Computed values

PBEsol+D3(BJ) predicts that Ba2BeN2 in I4/mmm (+1.5% uniaxial strain along [100]) has an energy relative to the unstrained cell of 1.183 meV/atom and a uniaxial stress, positive in tension of 1.319 GPa.

DFT-HSE06 gives β-barium hexafluorozirconate (-1.5% isotropic strain within the (001) plane) a volume of 15.0 Å³ per atom. Experimentally, unstrained BaZrF6 (Cmme) has a volume of 15.02 Å³/atom (293 K, diffraction).

TPSS gives CdZn4O5 in R3m (remark: doubtful: the gap is so narrow that the bands may be inverted) a hole mass (harmonic mean over directions) of 0.249 m_e.

DFT-r2SCAN predicts that ZrMn$_{2}$ in I4/mmm (lattice fixed to that of VMn$_{2}$) has a density of states within about 0.2 eV of the Fermi level of 0.854 states/eV per atom and a mean Fermi velocity of 3.334 10⁵ m/s.

DFT-r2SCAN predicts that Hf$_{3}$MoN$_{4}$ in I4/mmm has a formation energy of -1.49 eV per atom.

optB88-vdW gives Rb$_{2}$AgInBr$_{4}$ in P2/m a formation energy of -1.39 eV per atom.

PET-OMat-S (machine-learned potential) predicts that Hg$_{2}$PdCu$_{3}$ in P$\bar{3}$m1 has a volume of 15.6 Å³ per atom.

DFT-PBEsol predicts that HgGa$_{4}$P$_{4}$Se in R3m has an elastic Debye temperature of 330.1 K.

DFT-PBEsol predicts that Ru$_{2}$ZnAl$_{3}$ in Cmmm has a volume of 13.5 Å³ per atom.

DFT-HSE06 predicts that Hf2Ta3NbC6 in P-3m1 has a density of states within about 0.4 eV of the Fermi level of 0.237 states/eV per atom.

LAK predicts that tetragonal scheelite lutetium niobate has a calculated band gap of 4.45 eV.

DFT-r2SCAN predicts that Zr2RuAl3 in R-3m has a density of states within about 0.2 eV of the Fermi level of 0.789 states/eV per atom, a Drude plasma energy (mean over directions) of 3.614 eV, a Drude plasma energy (in the basal plane) of 3.252 eV, a Drude plasma energy (along c) of 4.246 eV, a resistivity times mean free path, ρλ (mean over directions) of 13.29 10⁻¹⁶ Ω m² and a resistivity times mean free path, ρλ (in the basal plane) of 15.27 10⁻¹⁶ Ω m².